Calculated properties

According to HSE12, ordered Mg₀.₇₅Zn₀.₂₅O (Pm3̄m) has a computed smallest direct gap of 5.829 eV. At the rMS-RPBEl level, RuMnNb₂ (Fm3̄m) shows a mean Fermi velocity of 3.685 10⁵ m/s. According to r2SCAN meta-GGA, HgZnBe₂S₄ (P4̄2m) (under biaxial strain of +0.5% in the (001) plane) has a lowest optical phonon at the zone centre (negative if imaginary) of 66.91 cm⁻¹, a mean electronic relative permittivity of 5.894, a long-wavelength refractive index (mean over directions) of 2.428 and a birefringence (extraordinary less ordinary index) of 0.056. In the lab, BaAl2O4 (P63) shows an optical gap of 6.5 eV (roughly, at 10 K, by ultraviolet excitation spectroscopy, on a powder). According to r2SCAN meta-GGA, BaAl2O4 (P6322) (+3% uniaxial strain along [0001], other dimensions held) has a computed band gap of 4.50 eV. At the DFT (PBEsol) level, BiKFr₂H₂F₄ (I4/mmm) shows a hole mass (harmonic mean over directions) of 0.855 m_e. At the rVV10 level, ZrPtSSe3 (P3m1) (+2.25% biaxial strain in the (0001) plane) (remark: without LO-TO splitting) shows a highest zone-center phonon frequency of 276 cm⁻¹. According to r2SCAN meta-GGA, Pb₃CrSeTe₃ (R3m) has a net magnetic moment of 0.50 μB per atom. At the DFT (PBEsol) level, Al₃InN₃Sb (Pm) shows a lowest optical phonon at the zone centre (negative if imaginary) of 78.42 cm⁻¹. According to r2SCAN meta-GGA, VGaO₄ (I4̄) (remark: doubtful) has a hole mass (harmonic mean over directions) of 5.106 m_e. According to rVV10, TiLa₂MgO₆ (C2/m) (remark: doubtful: it includes the strain energy of another functional's geometry) has a formation energy of -3.51 eV per atom. At the r2SCAN meta-GGA level, AlNi₂Pd (P4/mmm) shows a lowest optical phonon at the zone centre (negative if imaginary) of 156.1 cm⁻¹. According to PET-MAD-S 1.6 (machine-learned potential), SnTi₂Mg (P4/mmm) has a bulk modulus of 90 GPa.